DFT results

Calculations on CdHg2S4Zn (space group Cm) with MS-B86bl yield a ΔHf of -0.34 eV/atom.
Calculations on CaMgO4 (space group P2_1/c) with SevenNet-l3i5 (machine-learned potential) yield a G_Hill of 39.51 GPa, a Hill-averaged Young's modulus of 103.6 GPa, a frequency of the highest optical mode at Γ in the computed cell of 942.5 cm-1, a ΔH_mix relative to MgO2 (Pa-3) and CaO2 (Pa-3) of 5.573 meV atom⁻¹, a Poisson's ratio νH in the Hill approximation of 0.311 and a polycrystalline longitudinal sound velocity of 6.808 km/s.
With r²SCAN+D3(BJ), we obtain for C on the Se site in beta-indium monoselenide (1 out of 16) an energy of substitution of 5.08 eV.
With PBEsol+DMFT, we obtain for a (10-11) film of Fe3AlGe (about 8 Å thick (on the ordered crystal's own axes), with In for the outermost Al) a max. long-lived d moment (PM state) of 1.732 μB and a maximum instantaneous local moment of a d shell of 2.290 μB.
With DFT-r2SCAN, we obtain for a film, in (11-20) orientation, of AgPdSn2 (~10 Å thick) a density of electronic states g(E) within roughly 0.2 eV on either side of the Fermi level of 0.410 states/eV per atom.
With DFT-r2SCAN, we obtain for Cd2Zn3Se2Te3 (space group Cm) an average electron effective mass of 0.10 m_0.
With r²SCAN+D3(BJ), we obtain for As2MgO6 (space group P-31m) an average electron effective mass of 0.39 m_0.
Calculations on tungsten diarsenide (WAs2) (space group C2/m) with TASK yield a density of electronic states g(E) within roughly 0.2 eV on either side of the Fermi level of 0.331 states/eV per atom.
With DFT-PBEsol, we obtain for Fe on the Li site in trigonal lithium niobate (1 out of 8) (remark: doubtful) a calculated largest eigenvalue gap in the neighborhood of the Fermi level of 0.931 eV. Measurements on undoped LiNbO3 (R3c) find an optical gap of 3.83 eV (optical absorption).
With DFT-r2SCAN, we obtain for Al2As2Ga3N3 (space group C2) (remark: doubtful) a hole effective mass mh* harmonically averaged over directions of 1.845 m_0.
Calculations on the (001) facet of bismuth oxysulfide (Bi2O2S) (space group Pnnm) (7.6 Å thin film) with HISS yield a CBM depth below vacuum of 2.91 eV.
With MS-PBEl, we obtain for Mo12PbRh3 (space group Fm-3) a density of electronic states g(E) within roughly 0.4 eV on either side of the Fermi level of 0.921 states/eV per atom.
Calculations on the (110) facet of Au4Si (space group I-42m) (4.0 Å thin film) with DFT-PBEsol yield a density of electronic states g(E) within roughly 0.2 eV on either side of the Fermi level of 0.267 states/eV per atom.
Calculations on NiPt3RhW (space group Cmcm) with DFT-HSE06 yield a density of electronic states g(E) within roughly 0.4 eV on either side of the Fermi level of 0.728 states/eV per atom.
Calculations on neutral antisite Y on the In sublattice (site 3 of 3) in In3N8Sc2Y3 (space group Cm) (relative to the pure elements, supercell of 32 atoms) with DFT-PBEsol yield a defect formation enthalpy ΔHf of -3.85 eV.
With DFT (LDA), we obtain for the (11-20) surface of NaBeP (space group P-6m2) (9.1 Å film) (remark: doubtful: it includes the strain energy of another functional's geometry) a surface energy of 1.08 J m-2.
Calculations on In substituting for Cd in Cd2SnBr6 (space group C2/m) (1 in 8) with DFT (LDA) yield a net μ_spin per cell of 1 μB and a highest spin magnetic moment among all atomic sites of 0.482 μB.
With DFT (LDA), we obtain for the (11-20) facet of CGaV2 (space group P6_3/mmc) (7.3 Å thin film) (remark: doubtful: it includes the strain energy of another functional's geometry) a surface energy of 3.11 J m-2.
With DFT-PBEsol, we obtain for Ni5In (space group Cmmm) a min. optical phonon freq. at Γ (imag. as negative) of 130.6 cm-1.
Calculations on the (100) facet of Mg2S5Zn3 (space group Imm2) (5.8 Å thin film) with DFT-HSE06 yield a mean nearest-neighbor separation of 2.311 Å, a vertical distance between the film's topmost and bottommost nuclei of 4.144 Å and a minimum atomic pair distance r_min of 2.256 Å.
Calculations on the (010) facet of CuIr (space group C2/m) (8.0 Å thin film) with DFT-HSE06 (remark: doubtful: it includes the strain energy of another functional's geometry) yield a surface energy of 2.03 J m-2.
Calculations on Cu3Ga3HfTi2 (space group Amm2) with DFT-PBEsol yield a ΔHf of -0.35 eV/atom.
With DFT-HSE06, we obtain for the (010) surface of CsRbPb2Bi2 (space group Imm2) (7.0 Å film) a mean nearest-neighbor separation of 3.383 Å, a vertical distance between the film's topmost and bottommost nuclei of 6.068 Å and a minimum atomic pair distance r_min of 3.034 Å.
With DFT-r2SCAN, we obtain for CuHfRhZn (space group F-43m) a density of electronic states g(E) within roughly 0.2 eV on either side of the Fermi level of 0.602 states/eV per atom and an average Fermi velocity of 5.011 10⁵ m/s.
Calculations on Li on the Ni site in NiPtV6 (space group Pm-3) (1 out of 4) with optB88-vdW yield a density of electronic states g(E) within roughly 0.4 eV on either side of the Fermi level of 1.226 states/eV per atom.
With EAM (force field), we obtain for Mo2Pd7PtW2 (space group Pmm2) a frequency of the highest optical mode at Γ in the computed cell of 193.7 cm-1 and a ΔH_mix relative to MoWPt4 (Pmmn) and MoWPd4 (Pmmn) of -4.130 meV atom⁻¹.
Calculations on a neutral H interstitial defect in F6LiTc (space group Fm-3m) (supercell size: 32 atoms) with DFT-r2SCAN yield a displacement d_max of the most displaced host atom of 0.038 Å.
Calculations on Bi4Co3NiZr4 (space group P-43m) with DFT-HSE06 yield a calculated Eg of 0.00 eV.
Calculations on the neutral Ga vacancy in BiCo2GaNb2 (space group I-42d) (relative to the pure elements, supercell of 24 atoms) with GAM (remark: doubtful: it includes the strain energy of another functional's geometry) yield a defect formation enthalpy ΔHf of 5.01 eV.
With DFT-r2SCAN, we obtain for Al4As4BP (space group Cm) a V/N of 20.6 Å³/atom.
With DFT-HSE06, we obtain for the (110) facet of Ba4InMg (space group P4/mmm) (9.0 Å thin film) (remark: doubtful: it includes the strain energy of another functional's geometry) a surface energy of 0.38 J m-2.
Calculations on a sheet of Hf2ZrNbS8 (space group Pm) (1 layer) with HSE06+D3(BJ) yield a density of electronic states g(E) within roughly 0.2 eV on either side of the Fermi level of 0.209 states/eV per atom.